{"formula": "MgHg3S2Se2", "sg": "Amm2", "xc": "r2SCAN", "calculated band gap E_g [eV]": 0.26}
{"formula": "cubic perovskite CaHfO₃", "xc": "LDA", "calculated smallest valence-to-conduction band gap at the same k-point [eV]": 3.768}
{"formula": "CdZn5O6", "sg": "P3m1", "case": "-1.5% biaxial strain in the (0001) plane, other dimensions held", "xc": "PET-OMat-S (machine-learned potential)", "strain energy per atom [meV atom⁻¹]": 5.002, "avg. in-plane stress (+ = tension) [GPa]": -4.167}
{"formula": "Cd2ZnSe3", "sg": "I-4m2", "xc": "PET-OMAD-S (machine-learned potential)", "softest optical mode frequency at q = 0 (negative if unstable) [cm⁻¹]": 41.49}
{"formula": "In₂GaSbAs₂", "sg": "P3m1", "case": "+0.8% uniaxial strain along [0001]", "xc": "PBEsol", "volume per atom [Å3/atom]": 28.6}
{"formula": "SbTaSe₄", "sg": "Cmmm", "xc": "PBE", "volume per atom [Å3/atom]": 27.8}
{"formula": "ordered PbS₀.₅Se₀.₅", "sg": "R3̄m", "xc": "LDA", "calculated band gap E_g [eV]": 0.28, "experimental value": "PbS0.5Se0.5 (alloy, Fm-3m): band gap = 0.33 eV (300 K)"}
{"formula": "Ge2Hf3C3Sn2", "sg": "R3m", "xc": "r2SCAN", "calculated band gap E_g [eV]": 0.00}
{"formula": "Co₃Pd", "sg": "Imm2", "case": "spins ferromagnetic", "xc": "LDA (VWN)", "magnetic moment [μB/atom]": 1.35}
{"formula": "Li₂FeF₄", "sg": "P4₁22", "xc": "r2SCAN", "magnetic moment [μB/atom]": 0.57}
{"formula": "WIr", "sg": "Pm3̄m", "xc": "LAK", "volume per atom [Å3/atom]": 15.7, "experimental value": "WIr (Pmma): volume = 14.78 Å³/atom (diffraction)"}
{"formula": "TiMoCoAl", "sg": "Pmmm", "case": "-3% biaxial strain in the (010) plane", "xc": "EAM (force field)", "remark": "doubtful: it relaxed to a cell whose proportions differ from the given one's by over 8%", "volume per atom [Å3/atom]": 15.0}